First-principles data

At the M06-SX level, Cd5HgS3Te3 (Cm) ((001) in-plane biaxial strain of +1.6%) shows a theoretical band gap of 1.19 eV.
According to MS0, CaZrPI (R3m) has a cell volume per atom of 25.9 Å3/atom.
According to vdW-DF2, CrPt7 (Fm-3m) has a magnetic moment per atom of 0.46 μ_B/atom.
According to GGA-PBEsol, FePt6Zn (P4/mmm) (remark: doubtful) has a MAE per atom (> 0 for easy axis) of 0.021 meV atom⁻¹ and a Ku of 0.236 MJ/m³.
According to r²SCAN, Lu2ZnSi2 (Immm) has a density of states within about 0.2 eV of the Fermi energy of 0.543 states/eV per atom, an isotropic shear modulus μ (Hill approximation) of 65.13 GPa, an E_VRH of 159.1 GPa, a Voigt-Reuss-Hill Poisson ratio ν_VRH of 0.222, a polycrystalline P-wave velocity of 4.671 km/s and a transverse sound velocity vt of the polycrystalline aggregate of 2.794 km/s.
According to HSE06, VO2 (I41/amd) has a highest spin magnetic moment among all atomic sites of 1.022 Bohr magnetons.
According to LDA, FeCoPtNi (Pmmm) has a theoretical band gap of 0.00 eV.
At the PBEsol+D3(BJ) level, C5H5ClIAs (P21/m) (under 3 GPa) shows a cell volume per atom of 12.4 Å3/atom.
According to r²SCAN, CrPd9Au2 (I4/mmm) (I4/mmm order with 56% unlike pairs) (remark: doubtful) has a magnetic moment per atom of 0.30 μ_B/atom.
According to PBEsol+DMFT, Mo2Ru3Co3 (Amm2) has a long-time d-shell moment in the paramagnet (maximum over sites) of 0.242 Bohr magnetons, a largest instantaneous d-shell moment m_inst of 1.773 Bohr magnetons and a mass enhancement factor of 1.368.
According to SevenNet-l3i5 (machine-learned potential), CuGaSi2O6 (R3) ((0001) in-plane biaxial strain of -2%) has a cell volume per atom of 8.8 Å3/atom.
According to HSE06, B6NP5 (Pmm2) ((001) in-plane biaxial strain of +3%) has a lattice constant a of 3.197 Å, a lattice constant b of 9.601 Å, a length of lattice vector c of 4.309 Å, a mass density of 2.935 g/cc, a ⟨dNN⟩ of 1.854 Å and a shortest B–X distance (X in the first shell) of 1.612 Å.
At the PET-OMAD-S (machine-learned potential) level, Ta3NbW2C3 (P3m1) (ordered P3m1 structure with 12% unlike-atom pairs) shows a cell volume per atom of 13.2 Å3/atom.
According to PET-OMAD-S+D3(BJ) (machine-learned potential), In3GaAl3Sb7 (R3m) has a minimum optical phonon frequency ω_min at the Γ point (imaginary modes negative) of 22.33 cm^-1.
At the HSE12s level, AuIn2SnBi (P3m1) (+3% biaxial strain in the (0001) plane, other dimensions held) shows a density of states within about 0.2 eV of the Fermi energy of 0.407 states/eV per atom.
According to optPBE-vdW, FeInF6 (R-3m) (remark: not the ground state) has a density of states within about 0.2 eV of the Fermi energy of 0.137 states/eV per atom, a spin polarization around the Fermi energy of 90.69 % and a highest spin magnetic moment among all atomic sites of 4.072 Bohr magnetons.
At the LDA level, ZrVS3Se (Pm) (+1.5% uniaxial strain parallel to [010]) shows a density of states within about 0.2 eV of the Fermi energy of 0.608 states/eV per atom, a spin polarization around the Fermi energy of 87.84 % and a highest spin magnetic moment among all atomic sites of 1.001 Bohr magnetons.
At the Stillinger-Weber (force field) level, Cd4ZnSeTe4 (Cm) (remark: without LO-TO splitting) shows a highest phonon wavenumber at q = 0 (without LO–TO splitting) of 284 cm^-1.
According to SevenNet-0 (machine-learned potential), Zn5In2O8 (I-4m2) has a bulk modulus B of 93 GPa.
According to rev-vdW-DF2, P3Se3O2 (I4/mmm) has a formation enthalpy of -0.18 eV atom⁻¹.
According to GGA-PBEsol, Rb2MoOCl5 (I4mm) ((110) in-plane biaxial strain of +1%) has a cell volume per atom of 26.8 Å3/atom.
At the LDA level, HfVS4 (P-3m1) shows a formation enthalpy of -1.29 eV atom⁻¹.
According to GGA-PBEsol, Ti4CoGa3 (Pmm2) (same cell size and shape as Zr4CoGa3) has a density of states within about 0.2 eV of the Fermi energy of 1.028 states/eV per atom.
According to HSE06, Ba2OsBiO6 (R-3) has a highest spin magnetic moment among all atomic sites of 2.222 Bohr magnetons.
According to LDA, SrNiPdSi (P-3m1) has a density of states within about 0.2 eV of the Fermi energy of 0.559 states/eV per atom.
According to LDA, CsZnBi (P4/nmm) has a formation enthalpy of -0.29 eV atom⁻¹.
According to HSE06, AgYIn2I6 (R3) has a mass density of 4.535 g/cc, a ⟨dNN⟩ of 2.956 Å, a lattice constant a of 8.427 Å, a length of lattice vector c of 21.22 Å and a ⟨dNN⟩ (Ag site, 6-fold coordination) of 3.425 Å.
Measurements on unstrained PbO2 (P42/mnm) find a volume of 13.87 Å³/atom (diffraction). According to GGA-PBEsol, β-PbO2 (P42/mnm) ((001) in-plane biaxial strain of +2%) has a cell volume per atom of 14.6 Å3/atom.
According to EAM (force field), Co2Pt2PdNi (P4mm) ((001) in-plane biaxial strain of +1.5%) has a cell volume per atom of 13.0 Å3/atom.
According to MACE-MPA-0 (machine-learned potential), Y4Hf2As5P (Cm) (-1.2% uniaxial strain parallel to [010]) has a cell volume per atom of 22.3 Å3/atom.
At the PET-OMat-S (machine-learned potential) level, ZrRh8 (I4/mmm) shows a minimum optical phonon frequency ω_min at the Γ point (imaginary modes negative) of 111.7 cm^-1.
At the GGA-PBEsol level, AuCuIn2Sn4 (P3m1) (remark: doubtful) shows a density of states within about 0.2 eV of the Fermi energy of 0.378 states/eV per atom.